HfS2, sheet by GGA-PBEsol -> average in-plane Young's modulus Y2D 81.50 N/m
gray selenium by LDA (remark: doubtful: it relaxed to a cell whose proportions differ from the given one's by over 8%) -> average volume per atom 23 A^3/atom; vs experimental value: volume = 26.10 Å³/atom (diffraction)
MoVTi2Se8 [#10] by rev-vdW-DF2 -> density 5.880 g/cm^3, average nearest-neighbor distance ⟨dNN⟩ 2.529 Å, unit cell dimension a 5.909 Å, unit-cell parameter b 3.415 Å, unit cell dimension c 12.24 Å, lattice angle β of the conventional cell 90.07 °
W3MoGeSi7 [Imm2], +2.4% biaxial strain in the (001) plane by GGA-PBEsol -> distance from tungsten to the furthest atom in its first coordination sphere 2.693 Å, out-of-plane strain normal to (001) -0.794 %
vacancy-ordered double perovskite cesium tellurium chloride [#225], ε_biax = -1% in the (001) plane by GGA-PBEsol -> conduction-band effective mass 0.60 mₑ
C15 Laves phase TaV2, ε_[001] = +1.5%, uniaxial by GGA-PBE -> average volume per atom 15 A^3/atom; vs experimental value: unstrained TaV2 (Fd-3m): volume = 15.29 Å³/atom (diffraction)
NbMoN2 [#164], at 5 GPa by PET-OMAD-S (machine-learned potential) -> average volume per atom 10 A^3/atom
MoS2, sheet, -1.6% uniaxial strain in its plane, at right angles to a shortest lattice vector by GGA-PBEsol (remark: without LO-TO splitting) -> highest Γ-point phonon frequency 474 cm⁻¹
VBrCl [Cm], -1% uniaxial strain along [100] by MACE-MPA-0+D3(BJ) (machine-learned potential) (remark: doubtful) -> energy relative to the unstrained structure 0.461 meV atom⁻¹, tension-positive uniaxial stress -0.634 GPa
rutile vanadium dioxide [#136], non-spin-polarized by GGA-PBEsol -> electronic density of states near the Fermi level (within about 0.4 eV) 0.750 states/eV per atom, total energy referenced to the ferromagnetically initialised calculation 44.77 meV per V atom
zinc-blende aluminum nitride by B3PW91 -> theoretical direct gap Eg,dir 5.904 eV; vs experimental value: AlN (F-43m): smallest direct gap = 5.93 eV (film, spectroscopic ellipsometry)
LaRe3Si2 [#191], ε_biax = +2% in the (0001) plane by GGA-PBEsol -> theoretical band gap Eg 0.0 eV